Within vdW-DF-cx, dimagnesium carbide (No. 225) (-1.5% (001) biaxial strain) is found to have a lowest optical phonon at the zone centre (negative if imaginary) of 360.7 cm⁻¹.

Within r2SCAN, NaRhS2 (No. 164) ([11-20] axis strained uniaxially by +2%) is found to have a lowest optical phonon at the zone centre (negative if imaginary) of 129.0 cm⁻¹, a mean electronic relative permittivity of 9.645 and a long-wavelength refractive index (mean over directions) of 3.106.

K2CaCd2Te4 (No. 12) was studied in r2SCAN, where its lowest optical phonon at the zone centre (negative if imaginary) equals 41.37 cm⁻¹, its mean electronic relative permittivity equals 5.433 and its long-wavelength refractive index (mean over directions) equals 2.331.

Within HSE06, Mg2Cd2HgSeTe4 (No. 8) is found to have a lowest optical phonon at the zone centre (negative if imaginary) of 23.72 cm⁻¹.

Within r2SCAN, CrB-type YGe is found to have a lowest optical phonon at the zone centre (negative if imaginary) of 109.0 cm⁻¹.

Within HSE06, Ca2MgAl3 (No. 166) is found to have a lowest optical phonon at the zone centre (negative if imaginary) of 157.9 cm⁻¹.

Within HSE06, BaCaN4 (No. 5) (-2% (001) biaxial strain) (remark: doubtful: the k-mesh, or the interpolation on it, may be too coarse) is found to have a lowest optical phonon at the zone centre (negative if imaginary) of 125.3 cm⁻¹.

Y2SiBr2 (No. 166) was studied in LDA, where its lowest optical phonon at the zone centre (negative if imaginary) equals 79.29 cm⁻¹.

Within r2SCAN, HgZnSTe (No. 24) ([001] axis strained uniaxially by +1.5%) is found to have a lowest optical phonon at the zone centre (negative if imaginary) of 30.05 cm⁻¹, a mean lattice thermal conductivity at 300 K of 1.282 W/(m K) and a mean lattice thermal conductivity at 300 K with a single isotope of each element of 1.293 W/(m K).

Ba2GaTaO6 (No. 225) was studied in r2SCAN, where its lowest optical phonon at the zone centre (negative if imaginary) equals 131.9 cm⁻¹.

Within PET-OMAD-S (machine-learned potential), La4Mg3Ga (No. 166) (under 3 GPa) is found to have a lowest optical phonon at the zone centre (negative if imaginary) of 53.46 cm⁻¹.

Within PET-OMat-S (machine-learned potential), LuScO2S (P4mm) is found to have a lowest optical phonon at the zone centre (negative if imaginary) of 99.32 cm⁻¹, a mean lattice thermal conductivity at 300 K of 5.920 W/(m K), a lattice thermal conductivity across the c axis at 300 K of 6.877 W/(m K), a lattice thermal conductivity along the c axis at 300 K of 4.006 W/(m K) and a mean lattice thermal conductivity at 300 K with a single isotope of each element of 5.928 W/(m K).

BaLaTi2O6 (No. 123) was studied in PBEsol, where its lowest optical phonon at the zone centre (negative if imaginary) equals 61.90 cm⁻¹.

Within r2SCAN, La3SbBiAs (No. 15) (under 2 GPa) is found to have a lowest optical phonon at the zone centre (negative if imaginary) of 66.26 cm⁻¹.

chalcopyrite ZnSnN2 (I-42d) (+0.5% biaxial strain in the (001) plane) was studied in PBEsol, where its lowest optical phonon at the zone centre (negative if imaginary) equals 137.6 cm⁻¹.

wurtzite CdSe (P63mc) was studied in PBEsol, where its lowest optical phonon at the zone centre (negative if imaginary) equals 29.81 cm⁻¹, its mean lattice thermal conductivity at 300 K equals 7.599 W/(m K), its lattice thermal conductivity across the c axis at 300 K equals 7.316 W/(m K), its lattice thermal conductivity along the c axis at 300 K equals 8.167 W/(m K) and its mean lattice thermal conductivity at 300 K with a single isotope of each element equals 7.815 W/(m K). Experimentally, it has a thermal conductivity of 9 W/(m K) (295 K), a thermal conductivity of 6.2 W/(m K) (hexagonal, point group 6mm, single crystal, in the basal plane, 293 K) and a thermal conductivity of 6.9 W/(m K) (hexagonal, single crystal, along c, undoped).

Within PBEsol, Ti2CSi (Pmn21) is found to have a lowest optical phonon at the zone centre (negative if imaginary) of 170.6 cm⁻¹, an electron-phonon coupling constant λ of 0.340 and an electrons' mean free path at 300 K of 5.962 nm.

In4P3Sb (Amm2) (-0.75% biaxial strain in the (100) plane) was studied in PBEsol, where its lowest optical phonon at the zone centre (negative if imaginary) equals 30.96 cm⁻¹.

Within r2SCAN, SnSi4Ge2C (No. 8) (-3% (001) biaxial strain) (remark: doubtful) is found to have a lowest optical phonon at the zone centre (negative if imaginary) of 56.91 cm⁻¹.

molybdenum diarsenide (No. 187) (lattice fixed to that of CrAs2) was studied in PBEsol, where its lowest optical phonon at the zone centre (negative if imaginary) equals 185.2 cm⁻¹.

Within optB88-vdW, Sn2ZrSe6 (No. 148) (-3.6% (0001) biaxial strain) is found to have a lowest optical phonon at the zone centre (negative if imaginary) of -44.72 cm⁻¹.

Within r2SCAN, Mg2CdHg4S7 (No. 160) (+0.5% (0001) biaxial strain) is found to have a lowest optical phonon at the zone centre (negative if imaginary) of 16.98 cm⁻¹.

β-cristobalite AlPO4 (F-43m) was studied in HSE06, where its lowest optical phonon at the zone centre (negative if imaginary) equals -78.23 cm⁻¹.

PtAu5 (Cmmm) (-1.2% biaxial strain in the (100) plane) was studied in PBEsol, where its lowest optical phonon at the zone centre (negative if imaginary) equals 75.38 cm⁻¹.

RhAlCl6 (No. 5) was studied in HSE06+D3, where its lowest optical phonon at the zone centre (negative if imaginary) equals 120.7 cm⁻¹.

Ag2HgGeS4 (No. 121) (-1% (001) biaxial strain) was studied in PBEsol, where its lowest optical phonon at the zone centre (negative if imaginary) equals 24.86 cm⁻¹.

Sr2Ir2AlSi (No. 99) (-4.5% (001) biaxial strain, out-of-plane dimension fixed) was studied in r2SCAN, where its lowest optical phonon at the zone centre (negative if imaginary) equals 109.8 cm⁻¹.

Within PBEsol, HfTa2W3 (No. 38) is found to have a lowest optical phonon at the zone centre (negative if imaginary) of 99.73 cm⁻¹, an electron-phonon coupling constant λ of 0.550 and an electrons' mean free path at 300 K of 6.323 nm.

SrLaAg2Ga2 (P-3m1) (+1.2% uniaxial strain along [11-20]) was studied in r2SCAN, where its lowest optical phonon at the zone centre (negative if imaginary) equals 68.56 cm⁻¹.

MoPd4 (I4/m) (+3% biaxial strain in the (001) plane) was studied in MEAM (force field), where its lowest optical phonon at the zone centre (negative if imaginary) equals 114.3 cm⁻¹.

Co2Ge2STe3 (R3m) (on the lattice of Sn2Ge2STe3) was studied in SevenNet-0 (machine-learned potential), where its lowest optical phonon at the zone centre (negative if imaginary) equals -130.2 cm⁻¹.

Mo2TiTe6 (C2/m) was studied in rVV10, where its lowest optical phonon at the zone centre (negative if imaginary) equals -61.13 cm⁻¹.